Calculated properties

HSE run on Rb2Zn2OS2 (C2/m), neutral O vacancy, 28-atom cell finished: calculated largest energy gap near the Fermi level = 2.956 eV, calculated energy separation between the highest filled and lowest empty states = 2.956 eV
HSE run on MgAg2GeTe4 (I-42m), neutral Mg-on-Ag antisite defect, 32-atom simulation cell (remark: doubtful) finished: calculated largest energy gap near the Fermi level = 0.660 eV
evGW0@r²SCAN run on Al2CO (P-4m2) finished: calculated largest energy gap near the Fermi level = 2.311 eV, calculated energy separation between the highest filled and lowest empty states = 2.311 eV
HSE run on Cs2SeS2 (Cmc21), neutral Cs vacancy (site 1 of 2), 40-atom cell (remark: doubtful: the k-mesh, or the interpolation on it, may be too coarse) finished: calculated largest energy gap near the Fermi level = 1.881 eV
HSE run on Ca4Sb2S (I-42d) finished: calculated largest energy gap near the Fermi level = 1.762 eV, calculated energy separation between the highest filled and lowest empty states = 1.762 eV
GGA-PBEsol run on RbO3I (R3m) finished: calculated largest energy gap near the Fermi level = 2.415 eV, calculated energy separation between the highest filled and lowest empty states = 2.415 eV [measured: band gap = 4.0 eV (powder)]
HSE run on MgB7 (C2/m), Te substituting for Mg (12-fold site), 1 in 8 (remark: doubtful) finished: calculated largest energy gap near the Fermi level = 0.245 eV, calculated energy separation between the highest filled and lowest empty states = 0.169 eV [measured: undoped MgB7 (Imma): band gap = 1.9 eV (single crystal, UV-vis spectroscopy)]
HSE run on Sn3GeSi2 (Cm), In atom occupying a Sn lattice site (site 2 of 6), 1 out of 18 finished: calculated largest energy gap near the Fermi level = 0.550 eV, calculated energy separation between the highest filled and lowest empty states = 0.000 eV